Calculated properties

- Co2 Nb1 Zr2 [Immm, no. 71], +1.2% equibiaxial strain in (001): DFT (PBEsol) (remark: without LO-TO splitting) top zone-centre optical mode 242 cm^-1
- Fr1 I4 Rb3 [Cmmm, no. 65]: r2SCAN meta-GGA (remark: without LO-TO splitting) top zone-centre optical mode 81 cm^-1
- KTl2InBr4 [P2/m], -2.4% biaxial strain in the (100) plane, other dimensions held: r2SCAN meta-GGA (remark: without LO-TO splitting) top zone-centre optical mode 132 cm^-1
- InAl5P6 [C222]: PET-OMat-S+D3(BJ) (machine-learned potential) (remark: without LO-TO splitting) top zone-centre optical mode 451 cm^-1
- Au1 Bi1 O6 Sr2 [C2/m, no. 12], -0.8% equibiaxial strain in (010): DFT (PBEsol) (remark: without LO-TO splitting) top zone-centre optical mode 666 cm^-1
- C1 Ge3 Si2 [P3m1, no. 156], -1% equibiaxial strain in (10-10): GFN1-xTB (tight binding) (remark: without LO-TO splitting) top zone-centre optical mode 714 cm^-1
- In3 P1 Sb2 [P3m1, no. 156]: DFT (PBEsol) (remark: without LO-TO splitting) top zone-centre optical mode 292 cm^-1
- NiSi2 (nickel disilicide) [Fm-3m, no. 225]: DFT (PBEsol) (remark: without LO-TO splitting) top zone-centre optical mode 330 cm^-1
- O1 Ti3 [R-3c, no. 167], with the lattice vectors of Zr3O: r2SCAN meta-GGA (remark: without LO-TO splitting) top zone-centre optical mode 304 cm^-1
- ZrPtAg [I4mm]: HISS (remark: without LO-TO splitting) top zone-centre optical mode 213 cm^-1
- ordered In0.2Al0.8Sb0.8As0.2 [R3m, no. 160]: r2SCAN meta-GGA (remark: without LO-TO splitting) top zone-centre optical mode 355 cm^-1
- CaWO4 [I41/a], +3.38% shear strain between [110] and [001]: PET-MAD-S 1.6 (machine-learned potential) (remark: without LO-TO splitting) top zone-centre optical mode 934 cm^-1; vs observed: unstrained CaWO4 (scheelite, I41/a): highest zone-centre phonon = 912 cm⁻¹ (quoted from earlier observation)
- F1 H2 K2 Na1 [Cm, no. 8]: r2SCAN meta-GGA (remark: without LO-TO splitting) top zone-centre optical mode 912 cm^-1
- Cl4 K2 Ni1 [P4/mmm, no. 123]: r2SCAN meta-GGA (remark: without LO-TO splitting) top zone-centre optical mode 358 cm^-1
- Ca1 Co1 Cu2 O4 [P4/mmm, no. 123]: r2SCAN meta-GGA (remark: doubtful; without LO-TO splitting) top zone-centre optical mode 599 cm^-1
- Rb3CrO3F3 [R3]: DFT (PBEsol) (remark: without LO-TO splitting) top zone-centre optical mode 892 cm^-1